DFT results

compound & symmetry & case & measured & method & remark & result \\
\hline
Mg$_{3}$Y$_{2}$Hf & P4/mmm, tetragonal & - & - & MACE-MPA-0 (machine-learned potential) & - & energy of formation 0.03 eV per atom \\
Al$_{3}$B$_{3}$P$_{4}$As$_{2}$ & P3m1, trigonal & - & - & HSE & - & calculated smallest direct gap 1.523 eV \\
HfTiO$_{4}$ (hafnium titanate) & Pmc2$_{1}$, orthorhombic & - & - & PET-OMAD-S (machine-learned potential) & - & volume 18.3 Å³ per atom \\
Ga$_{2}$AlBP$_{4}$ & Amm2, orthorhombic & - & - & HSE & without LO-TO splitting & top optical phonon 630 cm⁻¹ \\
BaPt$_{4}$Cd & F$\bar{4}$3m, cubic & biaxially strained by +2% in the (001) plane, cell otherwise fixed & - & PET-MAD-S 1.6 (machine-learned potential) & - & energy relative to the unstrained cell 13.45 meV/atom; mean in-plane stress, positive in tension 5.197 GPa \\
POFCl$_{2}$ & P2$_{1}$/c, monoclinic & under an applied pressure of 2 GPa & - & evGW0@PBEsol & - & calculated band gap 9.05 eV \\
Pt2IBr3 & P1 & -1% biaxial strain in the (001) plane & - & GGA-PBEsol & - & calculated band gap 1.12 eV \\
Hg$_{4}$MgS$_{4}$Se & R3m, rhombohedral & - & - & PBEsol+D3(BJ) & - & volume 24.8 Å³ per atom \\
SrMgCu$_{2}$ & R3m, rhombohedral & - & - & SevenNet-l3i5 (machine-learned potential) & - & bulk modulus 35 GPa \\
Zn$_{3}$S$_{2}$Se & P$\bar{4}$m2, tetragonal & - & - & GGA-PBEsol & without LO-TO splitting & top optical phonon 325 cm⁻¹ \\
Sr$_{2}$PbO$_{4}$ (strontium orthoplumbate) & I4/mmm, tetragonal & - & Sr2PbO4 (Pbam): optical gap 1.75 eV (roughly, at room temperature, by diffuse reflectance, on a powder) & RS-DDH & - & calculated smallest direct gap 3.729 eV \\
La$_{2}$YRu$_{3}$Si$_{6}$ & C2/m, monoclinic & - & - & GGA-PBEsol & - & volume 18.4 Å³ per atom \\